CaAl2Si2-type BaMg2As2
functional: HSE06 hybrid DFT
theoretical VBM–CBM gap: 1.68 eV

RbBiF6 (R-3)
functional: r2SCAN+rVV10
theoretical VBM–CBM gap: 3.82 eV

BiCdO2I (Cmcm)
functional: HSE06 hybrid DFT
theoretical VBM–CBM gap: 2.37 eV
lab value: BiCdO2I (alloy, I4/mmm): band gap = 2.52 eV (nanostructure, optical absorption edge)

MnSb2O6 (P-31m)
functional: r2SCAN meta-GGA
theoretical VBM–CBM gap: 1.41 eV
lab value: MnSb2O6 (P321): band gap = 1.78 eV (nanostructure, photoacoustic spectroscopy)

CsMnO2 (Pnma)
functional: HSE06 hybrid DFT
theoretical VBM–CBM gap: 0.30 eV

TaOI2 (C2/m)
functional: HSE06+D3
theoretical VBM–CBM gap: 1.68 eV

BaUS3 (Pnma)
functional: r2SCAN meta-GGA
theoretical VBM–CBM gap: 0.51 eV

RbPd2S2 (P-6m2)
functional: HSEsol
theoretical VBM–CBM gap: 1.62 eV

LiMnO3 (C2/m)
functional: HSE06 hybrid DFT
theoretical VBM–CBM gap: 2.48 eV

V5O6 (C2/m)
functional: r2SCAN meta-GGA
theoretical VBM–CBM gap: 0.16 eV

Re3SiAs6 (I4/mmm)
functional: HSE06 hybrid DFT
theoretical VBM–CBM gap: 0.54 eV

LiAlSi2O6 (I-4)
functional: r2SCAN meta-GGA
theoretical VBM–CBM gap: 6.22 eV

Ca3Al2N4 (C2/c)
functional: HSE06 hybrid DFT
theoretical VBM–CBM gap: 3.75 eV

MnPoO3 (Pnma)
functional: r2SCAN+U
theoretical VBM–CBM gap: 2.52 eV

LiLuHgTe3 (R3m)
functional: HSE06 hybrid DFT
theoretical VBM–CBM gap: 1.18 eV

KFeO3 (P63/mmc)
functional: r2SCAN+U
theoretical VBM–CBM gap: 1.32 eV